DFT results

When CuGa3Sb2Te2 [P-4m2] is calculated with PET-OMAD-S (machine-learned potential), the atomic volume is 27.7 Å³ per atom.

When NbO2 (I41/a) at ambient pressure is measured, the volume is 11.71 Å³/atom (diffraction). We ran r2SCAN on rutile niobium dioxide (at p = 2.5 GPa) and found that its atomic volume is 11.7 Å³ per atom.

We ran LDA on cubic ZrAgZn4 [F-43m, No. 216] and found that its atomic volume is 15.1 Å³ per atom.

We ran vdW-DF3-opt1 on cubic LiTaIrAl [F-43m, No. 216] (at p = 8 GPa) and found that its atomic volume is 13.8 Å³ per atom.

When orthorhombic Mg3Cd2ZnO6 [Amm2, No. 38] is calculated with r²SCAN+rVV10, the atomic volume is 12.4 Å³ per atom.

When rhombohedral HfSeH2 [R3m, No. 160] is calculated with HSE12s, the atomic volume is 11.7 Å³ per atom.

We ran r2SCAN on tetragonal FrInO2 [I-42d, No. 122] and found that its atomic volume is 21.9 Å³ per atom.

When cubic SrCa3O4 [Pm-3m, No. 221] is calculated with r2SCAN, the atomic volume is 14.7 Å³ per atom.

When cubic Co7Cu [Fm-3m, No. 225] is calculated with PBEsol, the atomic volume is 10.5 Å³ per atom.

We ran r2SCAN on KAgH2 [C2/m] and found that its atomic volume is 19.2 Å³ per atom.

We ran r²SCAN+rVV10 on tetragonal VPt2Ag [P4/mmm, No. 123] and found that its atomic volume is 14.9 Å³ per atom.

We ran PET-OMat-S (machine-learned potential) on trigonal Y3As2Bi [P-3m1, No. 164] (-1.6% (0001) biaxial strain) and found that its atomic volume is 26.4 Å³ per atom.

We ran r²SCAN+D3(BJ) on rhombohedral ZrOHI [R-3m, No. 166] and found that its atomic volume is 15.9 Å³ per atom.

When monoclinic AgLiCdO2 [C2/m, No. 12] is calculated with MACE-MPA-0+D3(BJ) (machine-learned potential), the atomic volume is 13.1 Å³ per atom.

Experimentally, IrO2 (P42/mnm) has a volume of 10.68 Å³/atom (diffraction). We ran HISS on tetragonal iridium dioxide (IrO2) [P4_2/mnm, No. 136] and found that its atomic volume is 10.3 Å³ per atom.

We ran PET-OMAD-S (machine-learned potential) on rhombohedral Sn2GeSi [R3m, No. 160] and found that its atomic volume is 27.7 Å³ per atom.

We ran HSE06 on orthorhombic Sr2Y2AgAuSe6 [Amm2, No. 38] and found that its atomic volume is 25.6 Å³ per atom.

We ran PBEsol on tetragonal SrIn2 [I4_1/amd, No. 141] and found that its atomic volume is 31.3 Å³ per atom.

Measurements on HfSi (Pnma) find a volume of 16.97 Å³/atom (diffraction). When FeB-type HfSi [Pnma] is calculated with HISS, the atomic volume is 16.8 Å³ per atom.

When In4AlGaP2As4 [Cm] (+0.75% biaxial strain in the (001) plane) is calculated with r2SCAN, the atomic volume is 25.9 Å³ per atom.

When tetragonal La2N [P4/mmm, No. 123] is calculated with SevenNet-0 (machine-learned potential), the atomic volume is 24.4 Å³ per atom.

When triclinic CuHg2GaTe3S [P1, No. 1] is calculated with r2SCAN, the atomic volume is 28.6 Å³ per atom.

Experiment gives Ga2O3 (C2/m) a volume of 10.44 Å³/atom (273 K, diffraction). When beta-gallium(III) oxide [C2/m, No. 12] is calculated with r2SCAN, the atomic volume is 10.6 Å³ per atom.

When KAg2YCl6 [R-3] is calculated with rVV10, the atomic volume is 29.1 Å³ per atom.